First-principles data

Compound  Symmetry  System  Method  Remark  Highest-frequency Γ mode without LO–TO splitting [cm^-1]  measured
rhombohedral PtTa  #166  -  DFT-PBEsol  without LO-TO splitting  151  -
tetragonal CuIrZn4  #139  -  DFT-r2SCAN  without LO-TO splitting  280  -
white tin (tin)  -  +1% uniaxial deformation along [001]  DFT-r2SCAN  without LO-TO splitting  127  unstrained Sn (beta-Sn, body-centred tetragonal, I41/amd): highest zone-centre phonon 125.1 cm⁻¹ (300 K, Raman scattering)
orthorhombic ZnHgMg2Te4  #25  -  PET-OMAD-S (machine-learned potential)  without LO-TO splitting  258  -
cubic Mg4SrLa  #216  -  DFT-PBEsol  without LO-TO splitting  280  -
hexagonal NbSiC2  #186  -  SevenNet-l3i5 (machine-learned potential)  without LO-TO splitting  709  -
Na3As-type sodium phosphide  -  -  DFT-PBEsol  without LO-TO splitting  237  -
tetragonal Na4Cs4PoTe3  #107  -  PET-MAD-S 1.6 (machine-learned potential)  without LO-TO splitting  181  -